| Crystal | Symmetry | System | Theory | Remark | Cell volume per atom [Å³ per atom] | measured |
|---|---|---|---|---|---|---|
| orthorhombic SrV10O15 | Cmce, No. 64 | +1% uniaxial strain parallel to [010] | MACE-MPA-0 (machine-learned potential) | doubtful: it relaxed to a cell whose proportions differ from the given one's by over 8% | 11.4 | unstrained SrV10O15 (Cmce): volume = 10.29 Å³/atom (diffraction) |